Calculated properties

RPBE run on VHfN2 (P-6m2) (remark: doubtful: it includes the strain energy of another functional's geometry) finished: formation energy from the elements = -1.01 eV atom⁻¹
LAK run on Sr2Mn2O5 (P4/mmm), spins ferromagnetic finished: electronic DOS in a window of about ±0.2 eV centered on the Fermi energy = 0.113 states/eV per atom, near-E_F spin polarization = 42.51 %, maximum local spin moment = 3.390 μB [experiment: Sr2Mn2O5 (Pbam): ordered moment = 3.44 μB (for Mn, 20 K, neutron powder diffraction)]
PBEsol run on YAgCs2Cl6 (Fm-3m), under uniaxial strain of +4.5% in the [001] direction, other dimensions fixed finished: hole eff. mass (directional harmonic avg.) = 0.826 m0, E_strain = 6.078 meV atom⁻¹, σ_uniaxial (tensile > 0) = 1.399 GPa
PBE+D4 run on HgCdSTe (Pmm2), biaxially strained by -1% in the (001) plane finished: V/N = 30.1 A^3/atom